DFT-LDA predicts that Sc4PSe3 (Pm-3m) (+2% biaxial strain in the (111) plane) has a volume per atom of 19 Å3/atom.
DFT (PBEsol) gives YNi4Cu (F-43m) a volume per atom of 13 Å3/atom.
HSE06 hybrid DFT gives GaAlB2Sb4 (Pmm2) (+3% biaxial strain in the (001) plane) a volume per atom of 24 Å3/atom.
PET-OMat-S (machine-learned potential) gives HfZrCu (P4/mmm) a volume per atom of 19 Å3/atom.
r²SCAN+rVV10 predicts that Zr3NiO (Cmcm) (+1.5% biaxial strain in the (010) plane) has a volume per atom of 16 Å3/atom.
r2SCAN meta-GGA predicts that Hf4AgZn (P4/mmm) has a volume per atom of 20 Å3/atom.
LAK gives Ti2NbBi (P4/mmm) a volume per atom of 20 Å3/atom.
r2SCAN meta-GGA gives MgGaN (P4/nmm) a volume per atom of 13 Å3/atom.
r2SCAN meta-GGA gives LuNi2Si2 (I4/mmm) (-1% uniaxial strain along [100]) a volume per atom of 14 Å3/atom.
r2SCAN meta-GGA predicts that copper peroxide (CuO2) (Immm) has a volume per atom of 10 Å3/atom. In the lab, CuO2 (Fmmm) shows a volume of 18.93 Å³/atom (diffraction).
DFT-LDA predicts that CsLi2SeCl (I4mm) has a volume per atom of 23 Å3/atom.
HSE06 hybrid DFT predicts that indium (In) (Cmcm) has a volume per atom of 27 Å3/atom. Experimentally, In (I4/mmm) has a volume of 25.49 Å³/atom (diffraction).
HSE06 hybrid DFT gives Co2PtPdSi2 (P4mm) (+1.5% uniaxial strain along [110]) a volume per atom of 12 Å3/atom.
MACE-MPA-0 (machine-learned potential) gives MgPb2SnSe2S2 (P2/m) a volume per atom of 26 Å3/atom.
PET-OMat-S (machine-learned potential) gives Hf2Ti2CN3 (P4mm) a volume per atom of 11 Å3/atom.
HSE06 hybrid DFT gives Pt2Co5NiGe4 (Fmm2) (remark: doubtful: the cell isn't fully relaxed) a volume per atom of 14 Å3/atom.